r²SCAN run on KCaCoH6 (space group F-43m) finished: average volume per atom = 11 Å³ per atom
r²SCAN run on ScSiTe (space group P-3m1) finished: ΔE_f = -0.8 eV atom⁻¹
r²SCAN+rVV10 run on Li2InBi (space group Fm-3m) finished: ρ_calc = 6.46 g/cm3, signed distance to the hull of all other phases (positive above) = 33 meV/atom, cohesive energy = 2.50 eV atom⁻¹, density of states at the Fermi level = 0.05 per eV per atom
r²SCAN+rVV10 run on Cs6Pd5Se12 (space group P-1) finished: ρ_calc = 5.09 g/cm3, signed distance to the hull of all other phases (positive above) = 57 meV/atom, cohesive energy = 3.38 eV atom⁻¹
r²SCAN+rVV10 run on ThTiBr8 (space group Cm) finished: average volume per atom = 33 Å³ per atom
PBEsol, Reuss's bound at 300 K run on ScB2C2 (space group Pbam) finished: Reuss-averaged bulk modulus at 300 K (PBEsol) = 166.1 GPa
r²SCAN+rVV10, from the optical spectrum run on KSrNi2N2 (space group Pmmm), wavelength: 633, thickness: 10 finished: free-carrier plasma energy = 4.66 eV
r²SCAN+rVV10 run on Ba2BiSb2 (space group Immm) finished: theoretical E_g = 0.0 eV
r²SCAN+rVV10 run on RuGa2 (space group I4/mmm) finished: ΔE_f = -0.4 eV atom⁻¹; vs observed: RuGa2 (Fddd): formation enthalpy -123 kJ/mol (give or take 0.017, by direct synthesis calorimetry)
r²SCAN run on YTeI (space group Pmmn) finished: ion-clamped dielectric constant = 5.86
r²SCAN+rVV10 run on BaGe2H (space group P4/nmm) finished: ΔE_f = -0.5 eV atom⁻¹
r²SCAN run on Rb3Nb2V3O14 (space group P31m) finished: average volume per atom = 17 Å³ per atom